r²SCAN+rVV10 run on Rb₃Pt₂Sc₃S₁₀ [#8] finished: average volume per atom = 25 Å³ per atom
r²SCAN+rVV10 run on CsAlI₄ [#88] finished: average volume per atom = 47 Å³ per atom
r2SCAN run on NaGeAsO₅ [#1] finished: average volume per atom = 11 Å³ per atom
r²SCAN+U run on Li₅Fe₃O₈ [#12] finished: average volume per atom = 9 Å³ per atom
r2SCAN run on Li7Au2As3 [P3m1], no spin finished: average volume per atom = 15 Å³ per atom
r²SCAN+rVV10 run on LaMoN₃ [#33] finished: average volume per atom = 13 Å³ per atom
r2SCAN run on Li₃Mn₂CoP₃ [#129] finished: average volume per atom = 15 Å³ per atom
PBE run on Sm₃AuO₆ [#2] finished: average volume per atom = 15 Å³ per atom; vs experiment: volume = 14.46 Å³/atom (diffraction)
r2SCAN run on CsCl-type LuRh finished: average volume per atom = 19 Å³ per atom; vs experiment: volume = 18.50 Å³/atom (diffraction)
HSE06 run on LiMnPO₄ [#33] finished: average volume per atom = 13 Å³ per atom; vs experiment: LiMnPO4 (Pnma): volume = 10.81 Å³/atom (diffraction)
r2SCAN run on ordered LaSb₀.₅As₀.₅ [#141] finished: average volume per atom = 33 Å³ per atom
PBE run on MgTi₁₀H₈ [#139] finished: average volume per atom = 11 Å³ per atom